{"compound": "V2MoAl", "space_group": "Ama2", "method": "r²SCAN+SOC", "formation energy [eV/atom]": -0.2}
{"compound": "tetragonal S5Sn4", "space_group": "I4/m", "method": "DFT (r2SCAN)", "lowest optical phonon at the zone centre (negative if imaginary) [cm⁻¹]": 57.58}
{"compound": "tetragonal Ge2Mn2Y", "space_group": "I4/mmm", "experimental value": "ordered moment = 2.23 μB (for Mn, 2 K, neutron powder diffraction)", "method": "DFT-LDA", "density of states within about 0.2 eV of the Fermi level [states/eV per atom]": 0.578, "spin polarisation near the Fermi level [%]": -8.84, "largest spin moment on one atom [μB]": 1.767}
{"compound": "cubic Li2NaSb", "space_group": "Fm-3m", "method": "DFT (PBEsol)", "remark": "doubtful; without LO-TO splitting", "highest zone-center phonon [cm-1]": 299}
{"compound": "Pb2SeS3", "space_group": "Fmm2", "method": "DFT-LDA", "volume [Å³/atom]": 24}
{"compound": "antiperovskite AlCTi3", "method": "DFT (PBEsol)", "remark": "without LO-TO splitting", "highest zone-center phonon [cm-1]": 709}
{"compound": "rhombohedral FGeSr", "space_group": "R-3m", "method": "mBJ", "electron effective mass [m_e]": 0.13}
{"compound": "orthorhombic AuMgRbS2", "space_group": "Cmme", "method": "MACE-MPA-0 (machine-learned potential)", "lowest optical phonon at the zone centre (negative if imaginary) [cm⁻¹]": 16.10}
{"compound": "LT-GePtTi", "method": "PET-OMat-S+D3(BJ) (machine-learned potential)", "formation energy [eV/atom]": -0.9}
{"compound": "monoclinic Cd3Se3Te2Zn2", "space_group": "Cm", "method": "MACE-MPA-0+D3(BJ) (machine-learned potential)", "shear modulus (Hill average) [GPa]": 15.20, "Young's modulus (Hill average) [GPa]": 41.17, "Poisson's ratio (Hill average)": 0.354, "longitudinal speed of sound in a polycrystal [km/s]": 3.471, "transverse speed of sound in a polycrystal [km/s]": 1.651, "elastic Debye temperature [K]": 180.8}
{"compound": "trigonal Al4AsSb3", "space_group": "P3m1", "method": "DFT (PBEsol)", "elastic constant C33 [GPa]": 117.7, "elastic constant C44 [GPa]": 23.65, "Poisson's ratio (Hill average)": 0.278, "Vickers hardness (empirical estimate) [GPa]": 4.466, "longitudinal speed of sound in a polycrystal [km/s]": 4.839, "transverse speed of sound in a polycrystal [km/s]": 2.682}
{"compound": "cubic La3OZn", "space_group": "Pm-3m", "method": "DFT (r2SCAN)", "formation energy [eV/atom]": -1.3}
{"compound": "tetragonal Cu2HgTe4Ti", "space_group": "I-42m", "method": "DFT (r2SCAN)", "lowest optical phonon at the zone centre (negative if imaginary) [cm⁻¹]": 34.56}
{"compound": "cubic Ru2VZn", "space_group": "Fm-3m", "system": "under 10 GPa", "method": "hybrid DFT (HSE06)", "volume [Å³/atom]": 13}
{"compound": "orthorhombic Cu3GeLa4", "space_group": "Pmm2", "system": "(001)-plane biaxial strain: +0.8%", "method": "DFT (PBEsol)", "volume [Å³/atom]": 24}
{"compound": "orthorhombic Br2ClCs4F4I", "space_group": "Amm2", "method": "TPSS", "remark": "doubtful: it includes the strain energy of another functional's geometry", "formation energy [eV/atom]": -1.8}
{"compound": "monoclinic AuGe2", "space_group": "C2/c", "method": "DFT (PBEsol)", "density of states within about 0.2 eV of the Fermi level [states/eV per atom]": 0.380, "Drude plasma energy (mean over directions) [eV]": 7.657, "resistivity times mean free path, ρλ (mean over directions) [10⁻¹⁶ Ω m²]": 9.295}
{"compound": "tetragonal CdGa2S4", "space_group": "P-42m", "experimental value": "CdGa2S4 (defect chalcopyrite, I-4): band gap = 3.44 eV (298 K)", "method": "hybrid DFT (HSE06)", "theoretical band gap [eV]": 2.9}
{"compound": "tetragonal Ag4SbSn", "space_group": "P4/mmm", "method": "AM05", "remark": "doubtful", "density of states within about 0.2 eV of the Fermi level [states/eV per atom]": 0.316}
{"compound": "rhombohedral Hg2Pb2Te7Zn3", "space_group": "R3m", "method": "DFT-LDA", "hole mass (harmonic mean over directions) [m_e]": 0.504}
{"compound": "SrV2O6", "space_group": "C2/m", "method": "DFT (PBEsol)", "remark": "without LO-TO splitting", "highest zone-center phonon [cm-1]": 994}
{"compound": "orthorhombic Si3Sn", "space_group": "Pmmn", "system": "(010)-plane biaxial strain: -2.25%", "method": "DFT (r2SCAN)", "remark": "without LO-TO splitting", "highest zone-center phonon [cm-1]": 508}
{"compound": "β-BeO", "experimental value": "BeO (P63mc): shear modulus = 159 GPa (298 K, polycrystal average from single-crystal values), Young's modulus = 400 GPa (fiber)", "method": "DFT (r2SCAN)", "shear modulus (Hill average) [GPa]": 138.2, "Young's modulus (Hill average) [GPa]": 339.7, "elastic constant C11 [GPa]": 345.3, "elastic constant C12 [GPa]": 135.5, "elastic constant C13 [GPa]": 111.6}
{"compound": "rhombohedral SSr", "space_group": "R3m", "method": "DFT (PBEsol)", "lowest optical phonon at the zone centre (negative if imaginary) [cm⁻¹]": 94.59, "mean lattice thermal conductivity at 300 K [W/(m K)]": 5.650, "lattice thermal conductivity across the c axis at 300 K [W/(m K)]": 5.824, "lattice thermal conductivity along the c axis at 300 K [W/(m K)]": 5.300, "mean lattice thermal conductivity at 300 K with a single isotope of each element [W/(m K)]": 5.681}